AgAu (P3m1)
functional: BLYP
mean density of states in a window of roughly ±0.2 eV centred on EF: 0.282 states/eV per atom

half-Heusler MgCuSb (F-43m)
functional: DFT (LDA)
mean density of states in a window of roughly ±0.2 eV centred on EF: 0.139 states/eV per atom

Hf2ZrC2N (P-3m1)
functional: DFT (PBE)
mean density of states in a window of roughly ±0.2 eV centred on EF: 0.166 states/eV per atom

L21 HfNi2Ga
functional: DFT (LDA)
mean density of states in a window of roughly ±0.2 eV centred on EF: 0.689 states/eV per atom
average vF: 3.680 10⁵ m/s

C40 TaSi2 (P6222)
functional: DFT (PBEsol)
mean density of states in a window of roughly ±0.2 eV centred on EF: 0.366 states/eV per atom
Hill shear modulus: 151.7 GPa
Hill Young's modulus EH: 362.4 GPa
elastic constant C11: 383.7 GPa
elastic constant C12: 82.80 GPa
elastic constant C13: 92.67 GPa
lab value: shear modulus 151 GPa (295 K, resonant ultrasound spectroscopy), Young's modulus 337 GPa (293 K), C11 375.3 GPa (resonant ultrasound spectroscopy), C12 78.4 GPa (resonant ultrasound spectroscopy), C13 90.1 GPa (resonant ultrasound spectroscopy)

NiAs-type AuSn, at a pressure of 2 GPa
functional: DFT (PBEsol)
mean density of states in a window of roughly ±0.2 eV centred on EF: 0.321 states/eV per atom
average vF: 11.54 10⁵ m/s
Drude ħω_p (rms average over x, y and z): 7.443 eV
ωp (basal plane): 7.673 eV
c-axis unscreened plasma energy: 6.962 eV
product of resistivity and electron mean free path, averaged over directions: 10.71 10⁻¹⁶ Ω m²

TaGe3 (I4/mmm)
functional: DFT (PBE)
mean density of states in a window of roughly ±0.2 eV centred on EF: 0.684 states/eV per atom
average vF: 5.554 10⁵ m/s

Zr2HfN3 (P-3m1)
functional: WC
mean density of states in a window of roughly ±0.2 eV centred on EF: 0.301 states/eV per atom